Computed values

- Cs<sub>2</sub>Co<sub>4</sub>Se<sub>3</sub>S (No. 38): PBEsol+DMFT largest lasting moment of a d shell in the paramagnet 0.588 μB, largest instantaneous moment of a d shell 1.558 μB, mass enhancement of the quasiparticles 1.797
- AlGaSSe2 (R3m): PET-OMat-S+D3(BJ) (machine-learned potential) energy of formation -0.80 eV/atom
- In<sub>2</sub>AlGaB<sub>2</sub>As<sub>6</sub> (No. 1): DFT (r2SCAN) density 5.248 g/cm³, mean distance to the nearest neighbour 2.250 Å, lattice constant a 6.751 Å, lattice constant b 6.754 Å, lattice constant c 6.817 Å, mean distance from the As site to its first shell of neighbours 2.289 Å
- WMo<sub>2</sub>CoRu (No. 42): r2SCAN+rVV10 calculated band gap 0.00 eV
- zirconium tungstate (No. 164): rVV10 (remark: doubtful: it relaxed to a cell whose proportions differ from the given one's by over 8%) volume 16.1 Å³/atom; vs lab value: ZrW2O8 (P213): volume = 17.44 Å³/atom (diffraction)
- Zn2GeSiP4 (I-4): DFT (PBEsol) volume 19.2 Å³/atom
- LuGeS (P4/nmm): MACE-MPA-0 (machine-learned potential) energy of formation -1.29 eV/atom
- Sr<sub>2</sub>RuGa (No. 160): hybrid DFT (HSE06) energy of formation -0.19 eV/atom